First-principles data

In experiments on Nb2BaO6 (P21/c), the volume is 13.86 Å³/atom (diffraction). We ran r2SCAN meta-GGA on orthorhombic Nb2BaO6 in Pbam, no. 55 and found that its volume per atom is 13.9 Å3/atom.